| Compound | Space group | Method | Result | measured |
|---|---|---|---|---|
| L21 AlHfNi₂ | - | OFR2 | lattice constant a 6.021 Å | a = 6.08 Å |
| Heusler InZrPd₂ | - | r²SCAN | lattice constant a 6.583 Å | a = 6.553 Å (polycrystal, powder X-ray diffraction) |
| Bi₂O₂Se | I4/mmm | MS2 | lattice constant a 3.879 Å; c-axis lattice parameter 12.153 Å | a = 3.88, c = 12.16 Å (tetragonal layered) |
| KAsSe₂ | Cc | AM05 | lattice constant a 7.834 Å; b-axis lattice constant 11.269 Å; c-axis lattice parameter 12.666 Å; lattice parameter β 106.57 ° | - |